{"compound": "Mo3WS2Te6", "space_group": "Imm2, #44", "method": "rev-vdW-DF2", "conduction-band effective mass [m_0]": 0.50}
{"compound": "Cd5ZnSSe5", "space_group": "Cm", "method": "r2SCAN", "hole effective mass (harmonic mean over directions) [m_0]": 0.277}
{"compound": "InSbTe3", "space_group": "R3m, #160", "system": "-1% [11-20] uniaxial strain", "method": "PBE+D3(BJ)", "energy relative to the unstrained structure [meV atom⁻¹]": 0.462, "stress along the uniaxial loading direction (positive for tension) [GPa]": -0.466}
{"compound": "BiSbSeTe2", "space_group": "Imm2, #44", "method": "rev-vdW-DF2", "mean density of states in a window of roughly ±0.2 eV centred on E_F [states/eV per atom]": 0.630}
{"compound": "lead tantalum germanide (PbTaGe2)", "space_group": "Pmm2, #25", "method": "r2SCAN", "remark": "doubtful: it includes the strain energy of another functional's geometry", "E_f [eV per atom]": 0.66}
{"compound": "strontium hafnium tin oxide (Sr2HfSnO6)", "space_group": "P4/mmm, #123", "system": "at p = 6 GPa", "method": "vdW-DF-cx", "calculated VBM–CBM gap [eV]": 4.04}
{"compound": "Ge2CTe6", "space_group": "C222", "method": "PBE", "remark": "doubtful", "mean density of states in a window of roughly ±0.2 eV centred on E_F [states/eV per atom]": 0.230}
{"compound": "barium calcium niobium oxide (BaCaNb2O6)", "space_group": "P4/mmm, #123", "system": "ε_biax = -2% in the (001) plane", "method": "PBEsol", "a [Å]": 3.952, "lattice parameter c [Å]": 8.158, "mass density [g/cm^3]": 5.986, "mean NN distance [Å]": 2.151, "minimum first-shell distance around Nb [Å]": 1.976, "first-shell Nb bond distance (max.) [Å]": 2.091}
{"compound": "niobium tungsten tantalum germanide (NbWTa2Ge8)", "space_group": "Pmmm, #47", "method": "PET-OMAD-S (machine-learned potential)", "K_0 [GPa]": 156}
{"compound": "yttrium scandium aluminum nitride (YSc4AlN6)", "space_group": "Pm, #6", "system": "shear strain of +2.4% between the [001] and [010] directions", "method": "PBEsol", "energy relative to the unstrained structure [meV atom⁻¹]": 2.900, "σ_shear [GPa]": 3.418}
{"compound": "holmium iron carbide (HoFe4C4)", "space_group": "P4_2/nmc, #137", "method": "PBE", "cell volume per atom [Å3/atom]": 9.0}
{"compound": "H2ZrTeO6", "space_group": "R-3, #148", "system": "at p = 4 GPa", "method": "r2SCAN", "a [Å]": 4.629, "lattice parameter c [Å]": 14.56, "mass density [g/cm^3]": 5.843, "mean NN distance [Å]": 1.550, "minimum first-shell distance around H [Å]": 1.435, "first-shell H bond distance (max.) [Å]": 1.435}
{"compound": "AuMn2VO4", "space_group": "Pmmm", "method": "LDA", "net magnetic moment μ [Bohr magnetons per atom]": 1.30}
{"compound": "MgCd3S2Se2", "space_group": "Amm2", "system": "on the lattice of MgZn3S2Se2", "method": "PBEsol", "mean NN distance [Å]": 2.425, "⟨d⟩ from the Cd site to its 4 NNs [Å]": 2.493}
{"compound": "strontium calcium niobium oxide (SrCaNb2O6)", "space_group": "P4/mmm, #123", "method": "MACE-MPA-0 (machine-learned potential)", "K_0 [GPa]": 181}
{"compound": "wurtzite CdSe", "method": "optB88-vdW", "remark": "without LO-TO splitting", "highest Γ-point phonon frequency [cm⁻¹]": 181}
{"compound": "zirconium titanium vanadium nitride (ZrTi3VN5)", "space_group": "I4mm, #107", "method": "HSE06", "maximum local spin moment [μ_B]": 1.420}
{"compound": "ordered Hf0.25Ti0.75O2", "space_group": "Cmmm, #65", "system": "ε_biax = -0.5% in the (001) plane", "method": "SevenNet-l3i5 (machine-learned potential)", "cell volume per atom [Å3/atom]": 11.1}
{"compound": "ordered In0.5Ga0.5Te", "space_group": "P6_3mc, #186", "method": "RPBE+D3", "cell volume per atom [Å3/atom]": 34.0}
{"compound": "SrBaF2Cl2", "space_group": "Imma, #74", "system": "-0.75% [001] uniaxial strain", "method": "r2SCAN", "cell volume per atom [Å3/atom]": 21.6}
{"compound": "lead calcium oxide (PbCaO2)", "space_group": "P-6m2, #187", "method": "MACE-MPA-0 (machine-learned potential)", "lowest zone-center optical phonon frequency (negative if imaginary) [cm⁻¹]": 84.65}
{"compound": "ordered Hf0.25Ti0.75Si", "space_group": "Pmma, #51", "method": "LDA", "a [Å]": 3.644, "cell parameter along the b axis [Å]": 7.581, "lattice parameter c [Å]": 8.415, "mass density [g/cm^3]": 6.207, "mean NN distance [Å]": 2.610}
{"compound": "Ti4CN3", "space_group": "C2/m, #12", "system": "ε_biax = +0.75% in the (001) plane", "method": "r2SCAN", "a [Å]": 10.08, "cell parameter along the b axis [Å]": 3.034, "lattice parameter c [Å]": 5.199, "mass density [g/cm^3]": 5.207, "mean NN distance [Å]": 2.122, "minimum first-shell distance around C [Å]": 2.111}
{"compound": "ordered In0.5Ga0.5Se", "space_group": "R3m, #160", "method": "PET-OMAD-S+D3(BJ) (machine-learned potential)", "K_0 [GPa]": 35}
{"compound": "ferroelectric TaLiO3", "space_group": "R3c, #161", "system": "-1% [11-20] uniaxial strain", "method": "PBEsol", "remark": "doubtful", "conduction-band effective mass [m_0]": 0.95}
{"compound": "HfZr3O8", "space_group": "P-4m2", "system": "+0.75% biaxial strain in the (100) plane", "method": "PBE0@PBE", "calculated direct band gap [eV]": 6.845}
{"compound": "ordered Sn0.75Ge0.25O2", "space_group": "Immm, #71", "system": "+1.5% [010] uniaxial strain", "method": "PET-MAD-S 1.6 (machine-learned potential)", "energy relative to the unstrained structure [meV atom⁻¹]": 2.693, "stress along the uniaxial loading direction (positive for tension) [GPa]": 4.916}
{"compound": "Hg2Cd2STe3", "space_group": "Pm, #6", "system": "ε_biax = -1.2% in the (100) plane", "method": "PW91", "energy relative to the unstrained structure [meV atom⁻¹]": 1.086, "average of the two in-plane principal stresses (tension taken as positive) [GPa]": -0.452}
{"compound": "titanium selenide (TiSe2)", "space_group": "P4_2/nmc, #137", "system": "at p = 8 GPa", "method": "GFN1-xTB (tight binding)", "remark": "doubtful", "calculated VBM–CBM gap [eV]": 0.00, "experimental value": "TiSe2 (1T, normal state (1x1x1), P-3m1) at ambient pressure: band gap = 0.08 eV (300 K, ARPES)"}
{"compound": "GeHfO4", "space_group": "Cmmm", "system": "-1.6% uniaxial strain along [001]", "method": "PBE", "a [Å]": 6.639, "cell parameter along the b axis [Å]": 6.736, "lattice parameter c [Å]": 3.029, "mass density [g/cm^3]": 7.725, "mean NN distance [Å]": 1.959, "minimum first-shell distance around Hf [Å]": 2.057}
{"compound": "W-Ir-Pt compound W2IrPt", "space_group": "Pmm2, #25", "system": "+1% [010] uniaxial strain", "method": "r2SCAN", "mean density of states in a window of roughly ±0.2 eV centred on E_F [states/eV per atom]": 0.456, "average band velocity magnitude at E_F [10⁵ m/s]": 5.780, "energy relative to the unstrained structure [meV atom⁻¹]": 2.534, "stress along the uniaxial loading direction (positive for tension) [GPa]": 5.502}
{"compound": "rock-salt CsBr", "method": "PBE", "mass density [g/cm^3]": 3.497, "mean NN distance [Å]": 3.697, "a [Å]": 7.394, "⟨d⟩ from the Cs site to its 6 NNs [Å]": 3.697, "experimental value": "a = 7.23 Å (β, rock-salt); CsBr (CsCl structure, Pm-3m): density = 4.45 g/cm³ (293 K, X-ray)"}